Computed values

crystal; symmetry; system; method; result; experiment
vanadium monosulfide; P6₃mc; parallel magnetic moments; HSE06; largest spin moment on one atom 2.601 μB; -
MnMgF₆; P312; -; vdW-DF-cx; largest spin moment on one atom 2.641 μB; -
IrSrBa₂O₆; Fm-3m; -; HSE06; largest spin moment on one atom 1.724 μB; -
Al₂NiS₄; C2/m; -; AM05; largest spin moment on one atom 0.946 μB; -
VMgF₆; C2/m; C2/m configuration, 100% heteroatomic pairs; HISS; largest spin moment on one atom 0.839 μB; -
thortveitite-type manganese pyrovanadate; -; -2.4% (001) biaxial strain; PBEsol+U; "largest spin moment on one atom 3.986 μB; energy relative to the unstrained cell 6.122 meV/atom; mean in-plane stress, positive in tension -3.295 GPa"; unstrained Mn2V2O7 (alpha, triclinic, P-1): ordered moment = 5.19 μB (single crystal, for Mn, 4 K, single-crystal neutron diffraction refinement)
V₂LaO₆; C2/m; -1.5% (010) biaxial strain; PBEsol; "largest spin moment on one atom 0.350 μB; energy relative to the unstrained cell 1.715 meV/atom; mean in-plane stress, positive in tension -1.096 GPa"; -
Al₂TiLa₃O₉; P-3m1; pressurized to 12 GPa; HSE06; largest spin moment on one atom 0.803 μB; -
Rb2NaFeBr6; Immm; spins 120° spiral; HSE06; "largest spin moment on one atom 4.012 μB; energy relative to the parallel start -10.70 meV per Fe atom"; -
Mg4CoSTe4; I-4; -; HSE06; largest spin moment on one atom 2.535 μB; -
CoTiO3; Pnma; -; PBEsol; largest spin moment on one atom 2.497 μB; CoTiO3 (R-3): ordered moment = 3.08 μB (for Co, at 1.5 K, by neutron diffraction, on a powder)
ZnRuLaSr₃O₈; Amm2; -0.8% (100) biaxial strain; r2SCAN; "largest spin moment on one atom 2.009 μB; energy relative to the unstrained cell 1.418 meV/atom; mean in-plane stress, positive in tension -1.878 GPa"; -